Computed values

Within PBE+U, CoNaO4V (Cmcm, no. 63) is found to have a lattice constant a of 5.699 Å, a lattice constant b of 8.825 Å and a lattice constant c of 6.899 Å.
Within DFT (PBEsol), CdPbS2 (P4/mmm, no. 123) is found to have a density of 7.010 g/cm³, a mean distance to the nearest neighbour of 2.827 Å, a lattice constant a of 4.010 Å, a lattice constant c of 5.654 Å and a mean distance from the S site to its 6 nearest neighbours of 2.832 Å.
Within MACE-MPA-0 (machine-learned potential), S6TiZr2 (Immm, no. 71) (remark: doubtful: it relaxed to a cell whose proportions differ from the given one's by over 8%; without LO-TO splitting) is found to have a top optical phonon of 270 cm-1.
Ba3O9Ti2Zr (P4/mmm, no. 123) ([110], [001] shear strain component = +3%) was studied in MACE-MPA-0 (machine-learned potential), where its shear stress equals 2.860 GPa.
Within rev-vdW-DF2, AlB2N3 (Cm) (at 12 GPa) is found to have a calculated smallest direct gap of 3.311 eV.
Within PET-MAD-S 1.6 (machine-learned potential), AlY6Li (P-6m2) (remark: without LO-TO splitting) is found to have a top optical phonon of 303 cm-1.
C2HfSi (P3m1, no. 156) was studied in HSE06@PBE, where its calculated smallest direct gap equals 1.974 eV.
Cl2CsRb (P4/mmm, no. 123) was studied in DFT (PBE) (remark: without LO-TO splitting), where its top optical phonon equals 143 cm-1.
Within MACE-MPA-0 (machine-learned potential), AlN2Sc (P4/mmm, no. 123) ((110) plane strained biaxially by -0.8%) (remark: without LO-TO splitting) is found to have a top optical phonon of 571 cm-1.
Within GW (G₀W₀@PBE), magnesium germanium nitride (P3m1, no. 156) ((0001) plane strained biaxially by +1.6%) is found to have a calculated band gap of 0.75 eV. In experiments on MgGeN2 (Pna21), the band gap is 4.28 eV (film, optical transmittance).
Within MACE-MPA-0 (machine-learned potential), AgKO6Ta2 (R32, no. 155) (remark: doubtful) is found to have a lowest optical phonon at the zone centre (negative if imaginary) of 59.95 cm⁻¹.
YVO3 (Imma) (+1% uniaxial strain along [010]) was studied in CHGNet 0.3.0 (machine-learned potential), where its energy relative to the unstrained cell equals 0.257 meV/atom and its uniaxial stress, positive in tension equals 0.721 GPa.
Within DFT (PBE), Cl5KSn2 (I4/mcm, no. 140) (external pressure of 4 GPa) is found to have a lattice constant a of 7.735 Å, a lattice constant c of 13.06 Å, a density of 3.858 g/cm³, a mean distance to the nearest neighbour of 2.771 Å, a shortest distance from K to its first shell of neighbours of 3.228 Å and a longest distance from K to its first shell of neighbours of 3.264 Å.
C3Hf5N3Nb (P3m1, no. 156) (lattice fixed to that of Ti5NbC3N3) was studied in DFT (PBE), where its density of states within about 0.4 eV of the Fermi level equals 0.219 states/eV per atom.
Within DFT (PBE), Ni2Pt (Cmcm, no. 63) is found to have a net moment of 0.54 μB/atom.
Within DFT (PBEsol), Hg2BiBr (R-3m) (at 4 GPa) is found to have a density of states within about 0.2 eV of the Fermi level of 0.454 states/eV per atom and a mean Fermi velocity of 6.499 10⁵ m/s.